Simulation summary

crystal  symmetry  theory  result  observed
CuGaI4  I-4  r²SCAN+rVV10  formation energy -0.5 eV per atom  -
T-La$_{2}$CuO$_{4}$  I4/mmm  r²SCAN+rVV10  density 7.22 g/cm³; energy above competing phases 17 meV/atom; cohesive energy 6.34 eV/atom  La2CuO4 (Cmce): density 7.03 g/cm³ (single crystal, annealed in N2)
orthorhombic La$_{3}$Rh$_{2}$P  Cmmm  DFT (r2SCAN)  density 7.10 g/cm³; energy above competing phases 115 meV/atom; cohesive energy 5.38 eV/atom; states at Fermi level 0.28 per eV per atom  -
tetragonal K$_{2}$ScReO$_{6}$  P4mm  DFT (r2SCAN)  net magnetic moment 0.0 μB per atom  -
orthorhombic PdCuZn  Cmmm  DFT-PBEsol  resistivity at 300 K 4 μΩ cm  -
monoclinic TaO$_{2}$  P2$_{1}$/c  DFT (r2SCAN)  theoretical band gap 0.0 eV  TaO2 (P42/mnm): band gap 0.3 eV (film, spectroscopic ellipsometry)
cubic TiFeRu$_{2}$  Fm$\bar{3}$m  phonons alone in PBEsol, with the spins held in order, at 300 K  phonon-limited resistivity at 300 K 23.91 μΩ cm; phonon-limited mean free path of electrons at 300 K 10.2 nm  -
triclinic ordered In$_{1.5}$Al$_{0.5}$Se$_{3}$  P1  G0W0@r²SCAN  least direct gap by G0W0 from r2SCAN 2.48 eV; excess of the least direct gap over the band gap by G0W0 from r2SCAN 0.04 eV  -
Ga1 Hf1 Tc4  #65  the learned potential PET-MAD, at its own relaxed structure and not DFT's  volume in a learned potential, at its own relaxed structure 15.06 Å³ per atom; formation energy in a learned potential, at its own relaxed structures -0.435 eV per atom; energy above rivals in a learned potential, at its own relaxed structures -114 meV per atom  -
monoclinic SrMg$_{2}$Ga$_{2}$N$_{4}$  Cm  DFT (r2SCAN)  density 4.77 g/cm³; energy above competing phases -27 meV/atom; cohesive energy 4.17 eV/atom  SrMg2Ga2N4 (tetragonal, I4/m): density 4.77 g/cm³ (173 K, calculated from X-ray cell)
ScTiRh5P2  P4/mmm  r²SCAN, for the best-conducting or the mean polarisation  energy of the lowest plasmon for the best-conducting or the mean polarisation 18.58 eV  -
rhombohedral Li$_{7}$Ba$_{2}$Au  R3m  r²SCAN+rVV10  volume 28 Å³ per atom  -